Computed values

formula; symmetry; case; method; calculated energy band gap [eV]; experiment
Ag2MgC2O6; R-3; on the lattice of Na2MgC2O6; PBEsol; 1.37; -
PbRuAs2; No. 160; at 4 GPa; AM05; 0.00; -
stishovite (silicon(IV) oxide); -; -; r2SCAN+D3(BJ); 6.62; optical gap 8.75 eV (single crystal, 290 K, optical absorption threshold)
yttrium orthotantalate; No. 115; -; PBEsol; 2.32; YTaO4 (phase not stated): optical gap 5.0 eV (luminescence excitation spectrum)
CdHg2Zn2S5; No. 44; -0.75% biaxial strain in the (010) plane; PBE+D3(BJ); 0.59; -
MnAu3B2C2; P-6m2; -; PBE; 0.00; -
CsNaPdI2Br4; I-4m2; at 3 GPa; r²SCAN; 0.17; -
gallium monoarsenide; -; -; GW (G0W0 from PBE); 0.96; band gap 1.43 eV (sphalerite, at Γ)
spinel cadmium gallium oxide; No. 227; -0.5% biaxial strain in the (001) plane; RPBE; 1.94; unstrained CdGa2O4 (Fd-3m): band gap 3.5 eV (powder, diffuse reflectance)
BaSr2O3; P-3m1; P-3m1 order with 17% unlike pairs; r2SCANh; 3.61; -
HgZrCO; No. 156; -; HSE06@PBE; 0.95; -
ordered AlP0.5As0.5; No. 160; +1% biaxial strain in the (0001) plane; HSE06@PBE; 2.13; -
ordered Ge0.25Si0.75O2; No. 5; at 12 GPa; HSE06@PBE; 6.77; -
Ba2ScNbO6; Amm2; -; PBEsol; 1.39; -
tetragonal strontium acetylide; No. 139; -; GW (G0W0 from PBE); 3.53; -
Ta2AlGe; Immm; on the lattice of Ta2SiGe; PBEsol; 0.00; -
ordered SnS0.5Se1.5; No. 164; -; optB88-vdW; 0.00; -
ordered GaP0.5As0.5; No. 115; -; r²SCAN; 1.59; GaP0.5As0.5 (alloy, F-43m): band gap 2.05 eV
B3 magnesium monoxide; -; -; HSE06; 5.06; MgO (Fm-3m): band gap 7.7 eV (approximate)
ordered W0.5Mo0.5Se2; No. 187; +2.4% biaxial strain in the (0001) plane, other dimensions held; HSE06; 1.16; W0.5Mo0.5Se2 (monolayer, P63/mmc): optical gap 1.63 eV (monolayer, 12 K, photoluminescence)
muriate of potash; -; on the lattice of RbCl; GW (G0W0 from LDA); 7.64; unstrained KCl (phase not stated): band gap 8.7 eV (crystal band edge)
1T-platinum(IV) selenide; -; +1.5% biaxial strain in the (0001) plane; PBE+D3(BJ); 0.00; PtSe2 (1T, P-3m1): band gap 0.62 eV (film, bilayer, scanning tunneling spectroscopy)
In2GaAlP4; No. 156; on the lattice of In2GaAlAs4; HSE06; 0.96; unstrained Al0.25Ga0.25In0.5P (alloy, F-43m): band gap 2.25 eV (disordered alloy, at direct-indirect crossover composition)
hexagonal tungsten monocarbide; -; +2.4% shear strain between [1-100] and [11-20]; r²SCAN; 0.00; unstrained WC (P-6m2): band gap 0 eV (a metal, no gap)
MgSnO2; No. 11; -1% uniaxial strain along [010]; LAK; 2.41; -
AsSbSTe2; -; 2D slab, +0.8% biaxial strain in its plane; PBE; 0.83; -
In; C2/m; -; r2SCAN+D3(BJ); 0.00; In (I4/mmm): band gap 0 eV (a metal, no gap)
ordered Ta1.5Nb0.5S5; No. 99; at 4 GPa; PBE; 0.00; -
InGaSSe; -; sheet; revPBE; 1.62; -
SbRuO3; No. 161; -; r²SCAN; 0.00; -
NaBr; Fm-3m; on the lattice of NaCl; GW (G0W0 from PBE); 7.18; unstrained NaBr (rock-salt, Fm-3m): band gap 7.5 eV (approximate)
ZrSSe; -; 2D slab, on the lattice of SnSSe; HSEsol; 1.30; -